Calculated properties

| Formula | Space group | observed | Theory | Remark | Result |
|---|---|---|---|---|---|
| rock-salt GaN | Fm-3m | GaN (P63mc): shear modulus = 123 GPa (isotropic average of measured elastic constants), Young's modulus = 294 GPa | WC | - | arithmetic mean of the Voigt and Reuss shear moduli 172.0 GPa; E_VRH 420.2 GPa; c11 418.2 GPa; c12 168.1 GPa; c44 212.9 GPa |
| Cr1 Li1 Mg6 O8 | P4/mmm | - | DFT-r2SCAN | - | total magnetic moment per atom 0.19 μB/atom |
| Fe1 Ru1 | Pm-3m | - | DFT-PBEsol | not the ground state; doubtful | c11 322.8 GPa; Hill-averaged Poisson ratio 0.316; polycrystalline longitudinal sound velocity 6.146 km/s |
| Zr2N | P42/mnm | - | DFT-PBEsol | - | average volume per atom 15.7 A^3/atom |